Simulation summary

With r2SCAN meta-GGA, we obtain for Mn₂Be₄As₂Te₃ [#119] a volume of 20.5 Å³/atom.
With DFT (PBE), we obtain for caesium bismuth bromide perovskite a volume of 42.1 Å³/atom. Experiment gives it a volume of 38.79 Å³/atom (diffraction).
Calculations on BaCo₃O₄ [#25] with r2SCAN+U yield a volume of 12.3 Å³/atom.
With PBE+U, we obtain for orthorhombic Na2CrO4 [Cmcm] a volume of 14.4 Å³/atom. As measured, Na2CrO4 (Cmcm) has a volume of 13.84 Å³/atom (diffraction).
Calculations on cobalt monoboride (CoB) [#198] with DFT (PBE) yield a volume of 8.0 Å³/atom. Experimentally, CoB (Pnma) has a volume of 7.86 Å³/atom (diffraction).
With HSE06 hybrid DFT, we obtain for 2H-aluminium phosphide a volume of 20.6 Å³/atom.
With r2SCAN meta-GGA, we obtain for Cu₂Ge₂Te₃ [#166] a volume of 23.4 Å³/atom.
Calculations on Cr₂Th₃P₂O₄ [#139] with r2SCAN meta-GGA yield a volume of 16.0 Å³/atom.
Calculations on LaPdIn [P-62m] with DFT (PBE) yield a volume of 24.6 Å³/atom.
With r2SCAN+U, we obtain for Fe2O3 [Pmma] a volume of 11.1 Å³/atom. In the lab, Fe2O3 (R-3c) shows a volume of 10.04 Å³/atom (diffraction).
With DFT (PBE), we obtain for CsFe₂S₂ [#139] a volume of 19.4 Å³/atom.
Calculations on Cu₂GeTe₂ [#166] with rev-vdW-DF2 yield a volume of 22.4 Å³/atom.
Calculations on Ni₃HF₅ [#31] with r2SCAN+U yield a volume of 10.6 Å³/atom.
With r2SCAN meta-GGA, we obtain for TeSeO₆ [#148] a volume of 10.4 Å³/atom.
With r2SCAN meta-GGA, we obtain for Ba₂MnTiO₆ [#166] a volume of 13.0 Å³/atom.
With DFT (PBEsol), we obtain for LiPd₂H₂ [#164] a volume of 9.5 Å³/atom.
Calculations on GdRh2Si2 [I4/mmm] with r2SCAN+rVV10 yield a volume of 16.3 Å³/atom.
Calculations on CaYb₂Mg₃Si₃ [#38] with r2SCAN meta-GGA yield a volume of 21.9 Å³/atom.
With DFT (PBE), we obtain for CdS [R3m] a volume of 22.7 Å³/atom. When CdS (F-43m) is measured, the volume is 24.81 Å³/atom (diffraction).
Calculations on Bi₂SeS [#156] with r2SCAN+rVV10 yield a volume of 28.8 Å³/atom.
Calculations on HfBe₂ [#191] with DFT (PBE) yield a volume of 13.1 Å³/atom.
With r2SCAN+D4, we obtain for H₃PO₂ [#4] a volume of 9.6 Å³/atom.
With r2SCAN+rVV10, we obtain for Ca5B3C3N3 [R3m] a volume of 14.9 Å³/atom.
With r2SCAN+rVV10, we obtain for Zr₃N₂S₂Cl₂ [#164] a volume of 19.4 Å³/atom.